When MgZnO2 (Cm) is calculated with PBE0@PBE, the calculated lowest direct band-gap energy E_dir is 4.390 eV. As measured, MgZnO2 (alloy, P63mc) has a band gap of 4.5 eV (film).